Computed values

r²SCAN-L gives ZrTiPt (P4/nmm) a formation energy from the elements of -0.69 eV/atom.
WC gives monoclinic VRbCl₆ (C2/m) (remark: doubtful: it includes the strain energy of another functional's geometry) a formation energy from the elements of -1.28 eV/atom.
r2SCAN meta-GGA gives tetragonal InTi₂Sb₃ (P4̄m2) a formation energy from the elements of -0.30 eV/atom.
r2SCAN meta-GGA predicts that orthorhombic W₂NbC (Cmcm) has a formation energy from the elements of 0.04 eV/atom.
r²SCAN+D3(BJ) predicts that triclinic Mo₂W₂Se₇S (P1) has a formation energy from the elements of -0.73 eV/atom.
PET-MAD-S 1.6 (machine-learned potential) gives tetragonal ScY₂ZnC (P4/mmm) a formation energy from the elements of -0.45 eV/atom.
PET-OMat-S (machine-learned potential) gives InGa2Te2 (R3m) a formation energy from the elements of -0.21 eV/atom.
r2SCAN meta-GGA gives trigonal PNO (P3₂) a formation energy from the elements of -1.26 eV/atom. Measurements on PNO (alloy, I-42d) find a formation enthalpy of -371.7 kJ/mol (298 K, high-temperature solution calorimetry in sodium molybdate melt).
PET-MAD-S 1.6 (machine-learned potential) gives tetragonal Ga₃BaSi (I4mm) a formation energy from the elements of -0.43 eV/atom.
optB88-vdW gives Ca4Cu4As2BiSb (Imm2) a formation energy from the elements of -0.71 eV/atom.
SevenNet-l3i5 (machine-learned potential) gives KNaLiVTe4 (I-4) a formation energy from the elements of -0.66 eV/atom.
MACE-MPA-0 (machine-learned potential) predicts that monoclinic Bi₆CaSr₃ (C2) has a formation energy from the elements of -0.69 eV/atom.
DFT (PBEsol) predicts that orthorhombic AgLaBaS₃ (Cmcm) has a formation energy from the elements of -1.74 eV/atom.
DFT-LDA gives orthorhombic CuZnCsSe₂ (Cmme) (remark: doubtful: it includes the strain energy of another functional's geometry) a formation energy from the elements of -0.63 eV/atom.
HSE06 hybrid DFT predicts that tetragonal Au₂IrMg₃ (P4/mmm) (remark: doubtful: it includes the strain energy of another functional's geometry) has a formation energy from the elements of -0.53 eV/atom.
HSE06 hybrid DFT gives cubic Co₆SiGe (Fm3̄m) a formation energy from the elements of -0.27 eV/atom.
PET-MAD-S 1.6 (machine-learned potential) gives monoclinic Sc₂Li₂Se₃Te (C2) a formation energy from the elements of -1.53 eV/atom.
r2SCAN meta-GGA gives BeAlGaTe3Se (P1) a formation energy from the elements of -0.56 eV/atom.
rev-vdW-DF2 gives trigonal BeS (P3̄m1) a formation energy from the elements of -1.10 eV/atom. Experimentally, BeS (F-43m) has a formation enthalpy of -55.8 kcal/mol (298 K).
DFT (PBEsol) predicts that Ag2CdGeTeSe3 (Cm) has a formation energy from the elements of -0.21 eV/atom.
r²SCAN+D3(BJ) predicts that triclinic In₂MgSe₃S (P1) (remark: doubtful: it includes the strain energy of another functional's geometry) has a formation energy from the elements of -0.95 eV/atom.
PBEsol+D3 gives tetragonal Ba₂NaSbO (P4/mmm) (remark: doubtful: it includes the strain energy of another functional's geometry) a formation energy from the elements of -1.70 eV/atom.
DFT (PBEsol) gives Sr3PCl3 (Pm-3m) a formation energy from the elements of -2.09 eV/atom.
HSE06 hybrid DFT gives rhombohedral Nb₂LiKO₆ (R3) (remark: doubtful) a formation energy from the elements of -2.58 eV/atom.
PET-OMAD-S (machine-learned potential) predicts that orthorhombic In₄N₃Sb (Pmm2) has a formation energy from the elements of 0.15 eV/atom.
DFT (PBEsol) gives cubic Pb₃Sn (Pm3̄m) a formation energy from the elements of 0.00 eV/atom.
optB88-vdW gives monoclinic Ga₅AsSb₄ (Cm) (remark: doubtful: it includes the strain energy of another functional's geometry) a formation energy from the elements of -0.17 eV/atom.
r2SCAN meta-GGA gives trigonal HgCd₂SSe₂ (P3m1) a formation energy from the elements of -0.60 eV/atom.
SCAN+rVV10 predicts that tetragonal MgAgYLa (P4mm) has a formation energy from the elements of -0.24 eV/atom.
DFT-LDA predicts that LuScSi2O7 (C2) has a formation energy from the elements of -3.51 eV/atom.
MACE-MPA-0+D3(BJ) (machine-learned potential) gives monoclinic Ag₃ScY₂O₆ (C2/m) a formation energy from the elements of -2.41 eV/atom.
PBEsol+D3(BJ) predicts that rhombohedral As₄Se₃ (R3̄m) (remark: doubtful: it includes the strain energy of another functional's geometry) has a formation energy from the elements of -0.06 eV/atom.